First-principles data

crystal; symmetry; method; remark; result; expt.
Sn₃ZnSr₂; P6₃/mmc; r2SCAN meta-GGA; metallic, and in good metals electrons carry most of the heat; "electronic thermal conductivity by Wiedemann Franz at 300 K (PBEsol + spin-orbit coupling) 8.5 W/(m K); bulk over shear modulus 1.47; longitudinal sound speed 3.79 km/s; transverse sound speed 2.26 km/s; mean sound speed 2.51 km/s; Debye temperature 239 K; minimum lattice thermal conductivity 0.47 W/(m K)"; -
Ag₂MgBa; R-3m; r2SCAN meta-GGA; metallic, and in good metals electrons carry most of the heat; "electronic thermal conductivity by Wiedemann Franz at 300 K 46 W/(m K); bulk over shear modulus 2.20; longitudinal sound speed 3.20 km/s; transverse sound speed 1.70 km/s; mean sound speed 1.90 km/s; Debye temperature 185 K; minimum lattice thermal conductivity 0.39 W/(m K)"; -
Al₄CoSc₂Si₂; I4/mmm; r2SCAN meta-GGA; metallic, and in good metals electrons carry most of the heat; "electronic thermal conductivity by Wiedemann Franz at 300 K 36 W/(m K); bulk over shear modulus 1.50; longitudinal sound speed 7.67 km/s; transverse sound speed 4.56 km/s; mean sound speed 5.05 km/s; Debye temperature 591 K; minimum lattice thermal conductivity 1.4 W/(m K)"; -
V3W; Fm-3m; r2SCAN meta-GGA; metallic, and in good metals electrons carry most of the heat; "electronic thermal conductivity by Wiedemann Franz at 300 K 50 W/(m K); bulk over shear modulus 3.30; longitudinal sound speed 5.16 km/s; transverse sound speed 2.40 km/s; mean sound speed 2.70 km/s; Debye temperature 333 K; minimum lattice thermal conductivity 0.95 W/(m K)"; -
NiThSi; I4₁md; r2SCAN meta-GGA; metallic, and in good metals electrons carry most of the heat; "electronic thermal conductivity by Wiedemann Franz at 300 K 9.3 W/(m K); bulk over shear modulus 3.09; longitudinal sound speed 4.50 km/s; transverse sound speed 2.14 km/s; mean sound speed 2.41 km/s; Debye temperature 267 K; minimum lattice thermal conductivity 0.68 W/(m K)"; -
IrZr₂Si₂; P4/mbm; r2SCAN meta-GGA; metallic, and in good metals electrons carry most of the heat; "electronic thermal conductivity by Wiedemann Franz at 300 K 9.4 W/(m K); bulk over shear modulus 1.69; longitudinal sound speed 6.24 km/s; transverse sound speed 3.59 km/s; mean sound speed 3.98 km/s; Debye temperature 465 K; minimum lattice thermal conductivity 1.1 W/(m K)"; -
TaNb; Fd-3m; r2SCAN meta-GGA; metallic, and in good metals electrons carry most of the heat; "electronic thermal conductivity by Wiedemann Franz at 300 K 44 W/(m K); bulk over shear modulus 3.83; longitudinal sound speed 4.50 km/s; transverse sound speed 1.98 km/s; mean sound speed 2.24 km/s; Debye temperature 254 K; minimum lattice thermal conductivity 0.68 W/(m K)"; Nb0.5Ta0.5 (alloy, Im-3m): Debye temperature 261 K
LaGa6Al; P4/mmm; r2SCAN meta-GGA; metallic, and in good metals electrons carry most of the heat; "electronic thermal conductivity by Wiedemann Franz at 300 K 39 W/(m K); bulk over shear modulus 3.25; longitudinal sound speed 4.06 km/s; transverse sound speed 1.90 km/s; mean sound speed 2.14 km/s; Debye temperature 234 K; minimum lattice thermal conductivity 0.59 W/(m K)"; -
Ga₅PdLa; P4/mmm; r2SCAN meta-GGA; metallic, and in good metals electrons carry most of the heat; "electronic thermal conductivity by Wiedemann Franz at 300 K (PBEsol) 29 W/(m K); bulk over shear modulus 1.83; longitudinal sound speed 4.37 km/s; transverse sound speed 2.46 km/s; mean sound speed 2.74 km/s; Debye temperature 301 K; minimum lattice thermal conductivity 0.70 W/(m K)"; -
Ga₃Pt₂; P-3m1; r2SCAN meta-GGA; metallic, and in good metals electrons carry most of the heat; "electronic thermal conductivity by Wiedemann Franz at 300 K 33 W/(m K); bulk over shear modulus 3.33; longitudinal sound speed 4.18 km/s; transverse sound speed 1.93 km/s; mean sound speed 2.18 km/s; Debye temperature 256 K; minimum lattice thermal conductivity 0.69 W/(m K)"; -
PrPdIn; P-62m; r2SCAN meta-GGA; metallic, and in good metals electrons carry most of the heat; "electronic thermal conductivity by Wiedemann Franz at 300 K 9.7 W/(m K); bulk over shear modulus 3.37; longitudinal sound speed 3.74 km/s; transverse sound speed 1.72 km/s; mean sound speed 1.94 km/s; Debye temperature 202 K; minimum lattice thermal conductivity 0.49 W/(m K)"; -
AlAu₄Mg₃; P4/mmm; r2SCAN meta-GGA; metallic, and in good metals electrons carry most of the heat; "electronic thermal conductivity by Wiedemann Franz at 300 K 80 W/(m K); bulk over shear modulus 3.05; longitudinal sound speed 3.69 km/s; transverse sound speed 1.77 km/s; mean sound speed 1.99 km/s; Debye temperature 230 K; minimum lattice thermal conductivity 0.61 W/(m K)"; -
Al₁₁Zr₄Ge; Pmmm; r2SCAN meta-GGA; metallic, and in good metals electrons carry most of the heat; "electronic thermal conductivity by Wiedemann Franz at 300 K 40 W/(m K); bulk over shear modulus 1.31; longitudinal sound speed 7.08 km/s; transverse sound speed 4.35 km/s; mean sound speed 4.80 km/s; Debye temperature 554 K; minimum lattice thermal conductivity 1.3 W/(m K)"; -
Sc4CS3; Cmmm; r2SCAN meta-GGA; metallic, and in good metals electrons carry most of the heat; "electronic thermal conductivity by Wiedemann Franz at 300 K 27 W/(m K); bulk over shear modulus 1.39; longitudinal sound speed 7.90 km/s; transverse sound speed 4.78 km/s; mean sound speed 5.29 km/s; Debye temperature 618 K; minimum lattice thermal conductivity 1.5 W/(m K)"; -
Al₃CuNi₂Y₃; P-62m; r2SCAN meta-GGA; metallic, and in good metals electrons carry most of the heat; "electronic thermal conductivity by Wiedemann Franz at 300 K 25 W/(m K); bulk over shear modulus 2.23; longitudinal sound speed 5.35 km/s; transverse sound speed 2.84 km/s; mean sound speed 3.17 km/s; Debye temperature 358 K; minimum lattice thermal conductivity 0.88 W/(m K)"; -
TaW2Mo3; P4/mmm; r2SCAN meta-GGA; metallic, and in good metals electrons carry most of the heat; "electronic thermal conductivity by Wiedemann Franz at 300 K 150 W/(m K); bulk over shear modulus 2.16; longitudinal sound speed 5.58 km/s; transverse sound speed 2.99 km/s; mean sound speed 3.34 km/s; Debye temperature 394 K; minimum lattice thermal conductivity 1.0 W/(m K)"; -
GaHf₂Si; P2₁/m; r2SCAN meta-GGA; metallic, and in good metals electrons carry most of the heat; "electronic thermal conductivity by Wiedemann Franz at 300 K 37 W/(m K); bulk over shear modulus 1.60; longitudinal sound speed 4.99 km/s; transverse sound speed 2.91 km/s; mean sound speed 3.23 km/s; Debye temperature 369 K; minimum lattice thermal conductivity 0.89 W/(m K)"; -
PdP3; Im-3; r2SCAN meta-GGA; metallic, and in good metals electrons carry most of the heat; "electronic thermal conductivity by Wiedemann Franz at 300 K 7.9 W/(m K); bulk over shear modulus 1.97; longitudinal sound speed 6.32 km/s; transverse sound speed 3.47 km/s; mean sound speed 3.87 km/s; Debye temperature 447 K; minimum lattice thermal conductivity 1.1 W/(m K)"; -
shandite-type Tl₂Rh₃S₂; -; r2SCAN meta-GGA; metallic, and in good metals electrons carry most of the heat; "electronic thermal conductivity by Wiedemann Franz at 300 K 8.1 W/(m K); bulk over shear modulus 2.11; longitudinal sound speed 3.93 km/s; transverse sound speed 2.12 km/s; mean sound speed 2.37 km/s; Debye temperature 265 K; minimum lattice thermal conductivity 0.64 W/(m K)"; -
Al₄RhCaSi₂; P4/mmm; r2SCAN meta-GGA; metallic, and in good metals electrons carry most of the heat; "electronic thermal conductivity by Wiedemann Franz at 300 K 28 W/(m K); bulk over shear modulus 1.67; longitudinal sound speed 7.03 km/s; transverse sound speed 4.06 km/s; mean sound speed 4.51 km/s; Debye temperature 514 K; minimum lattice thermal conductivity 1.2 W/(m K)"; -
CuZrGeAs; P4/nmm; r2SCAN meta-GGA; metallic, and in good metals electrons carry most of the heat; "electronic thermal conductivity by Wiedemann Franz at 300 K 42 W/(m K); bulk over shear modulus 1.94; longitudinal sound speed 5.32 km/s; transverse sound speed 2.94 km/s; mean sound speed 3.28 km/s; Debye temperature 382 K; minimum lattice thermal conductivity 0.96 W/(m K)"; -
Zn₃Y; Pnma; r2SCAN meta-GGA; metallic, and in good metals electrons carry most of the heat; "electronic thermal conductivity by Wiedemann Franz at 300 K 20 W/(m K); bulk over shear modulus 1.82; longitudinal sound speed 4.61 km/s; transverse sound speed 2.60 km/s; mean sound speed 2.89 km/s; Debye temperature 328 K; minimum lattice thermal conductivity 0.79 W/(m K)"; -
InY₃O; Pm-3m; r2SCAN meta-GGA; metallic, and in good metals electrons carry most of the heat; "electronic thermal conductivity by Wiedemann Franz at 300 K 24 W/(m K); bulk over shear modulus 1.71; longitudinal sound speed 5.05 km/s; transverse sound speed 2.89 km/s; mean sound speed 3.21 km/s; Debye temperature 343 K; minimum lattice thermal conductivity 0.77 W/(m K)"; -
ZnIr₂Mg₃Si₂; P3m1; r2SCAN meta-GGA; metallic, and in good metals electrons carry most of the heat; "electronic thermal conductivity by Wiedemann Franz at 300 K 76 W/(m K); bulk over shear modulus 1.65; longitudinal sound speed 5.53 km/s; transverse sound speed 3.21 km/s; mean sound speed 3.56 km/s; Debye temperature 420 K; minimum lattice thermal conductivity 1.0 W/(m K)"; -
NiCoY₂B₂N₂; P-4m2; r2SCAN meta-GGA; metallic, and in good metals electrons carry most of the heat; "electronic thermal conductivity by Wiedemann Franz at 300 K 26 W/(m K); bulk over shear modulus 1.74; longitudinal sound speed 7.46 km/s; transverse sound speed 4.25 km/s; mean sound speed 4.73 km/s; Debye temperature 628 K; minimum lattice thermal conductivity 1.8 W/(m K)"; -
Co₂LaGeSi; I4mm; r2SCAN meta-GGA; metallic, and in good metals electrons carry most of the heat; "electronic thermal conductivity by Wiedemann Franz at 300 K 37 W/(m K); bulk over shear modulus 1.52; longitudinal sound speed 5.33 km/s; transverse sound speed 3.15 km/s; mean sound speed 3.49 km/s; Debye temperature 407 K; minimum lattice thermal conductivity 0.99 W/(m K)"; -
Sr3CaMg2; P4/mmm; r2SCAN meta-GGA; metallic, and in good metals electrons carry most of the heat; "electronic thermal conductivity by Wiedemann Franz at 300 K 31 W/(m K); bulk over shear modulus 1.67; longitudinal sound speed 3.68 km/s; transverse sound speed 2.12 km/s; mean sound speed 2.36 km/s; Debye temperature 203 K; minimum lattice thermal conductivity 0.37 W/(m K)"; -
Y₂BaS₃; P-3m1; r2SCAN meta-GGA; metallic, and in good metals electrons carry most of the heat; "electronic thermal conductivity by Wiedemann Franz at 300 K 26 W/(m K); bulk over shear modulus 1.72; longitudinal sound speed 5.38 km/s; transverse sound speed 3.08 km/s; mean sound speed 3.42 km/s; Debye temperature 352 K; minimum lattice thermal conductivity 0.77 W/(m K)"; -
spinel Rh₂CuSe₄; -; r2SCAN meta-GGA; metallic, and in good metals electrons carry most of the heat; "electronic thermal conductivity by Wiedemann Franz at 300 K 3.4 W/(m K); bulk over shear modulus 4.01; longitudinal sound speed 4.34 km/s; transverse sound speed 1.88 km/s; mean sound speed 2.12 km/s; Debye temperature 235 K; minimum lattice thermal conductivity 0.62 W/(m K)"; Debye temperature 202 K (cubic spinel, ceramic, calorimetric, low-temperature specific heat)
platinum ditelluride; P-3m1; r2SCAN+rVV10; metallic, and in good metals electrons carry most of the heat; "electronic thermal conductivity by Wiedemann Franz at 300 K (r2SCAN) 22 W/(m K); bulk over shear modulus 1.62; longitudinal sound speed 3.24 km/s; transverse sound speed 1.89 km/s; mean sound speed 2.09 km/s; Debye temperature 213 K; minimum lattice thermal conductivity 0.46 W/(m K)"; -
Zr₃HfSi₄; Pm; r2SCAN meta-GGA; metallic, and in good metals electrons carry most of the heat; "electronic thermal conductivity by Wiedemann Franz at 300 K 37 W/(m K); bulk over shear modulus 1.51; longitudinal sound speed 6.52 km/s; transverse sound speed 3.86 km/s; mean sound speed 4.28 km/s; Debye temperature 491 K; minimum lattice thermal conductivity 1.2 W/(m K)"; -
Ru₂SrSiP; I4mm; r2SCAN meta-GGA; metallic, and in good metals electrons carry most of the heat; "electronic thermal conductivity by Wiedemann Franz at 300 K 34 W/(m K); bulk over shear modulus 1.23; longitudinal sound speed 5.26 km/s; transverse sound speed 3.29 km/s; mean sound speed 3.62 km/s; Debye temperature 412 K; minimum lattice thermal conductivity 0.96 W/(m K)"; -